crystal  space group  system  theory  remark  highest Γ-point phonon frequency [cm⁻¹]  experiment
D022 NbAl3  I4/mmm  -2.4% biaxial strain in the (110) plane, other dimensions held  MACE-MPA-0 (machine-learned potential)  without LO-TO splitting  420  -
CsLiSe  P4₂/mmc  -  r2SCAN  without LO-TO splitting  190  -
Ba2Y2LiAg3  I4mm  -1% uniaxial strain along [001]  MACE-MPA-0 (machine-learned potential)  without LO-TO splitting  279  -
ordered CuGaS₀.₅Te₁.₅  C2  -  r2SCAN  without LO-TO splitting  301  -
tungsten dioxide  Fm-3m  -0.5% (001) biaxial strain  PBEsol  without LO-TO splitting  560  -
YNiB₂  Amm2  -  LDA  without LO-TO splitting  1035  -
ordered Ba₁.₅Sr₀.₅SiS₄  C2  -  r2SCAN  without LO-TO splitting  529  -
In₃AsS₃  Cm  +4.5% axial strain in the [001] direction  PBEsol  without LO-TO splitting  334  -
wurtzite ZnO  P63mc  -2.4% biaxial strain in the (10-10) plane  MACE-MPA-0 (machine-learned potential)  without LO-TO splitting  515  ZnO (P63mc): highest zone-centre phonon 552 cm⁻¹ (the silent B1 mode, at 10 K, by inelastic neutron scattering, on a single crystal)
Au₄AgSn₃  Pmm2  -  HSE06  without LO-TO splitting  169  -
TlSe-type In₀.₅Ga₀.₅Te  -  pressurized to 2 GPa  PBEsol  without LO-TO splitting  220  -
CrLi₈  I4/mmm  cell parameters taken from CrAu₈  r2SCAN  without LO-TO splitting  378  -
La₄SnSe₃  I4/mmm  +0.8% axial strain in the [100] direction  PBEsol  without LO-TO splitting  179  -
Ca4NBiTe  Cmcm  -  r2SCAN  without LO-TO splitting  447  -
Sr₂YAgSe₄  P2/m  -  r2SCAN  without LO-TO splitting  195  -
Zn₄SnSe₅  I4/mmm  -  MACE-MPA-0 (machine-learned potential)  without LO-TO splitting  172  -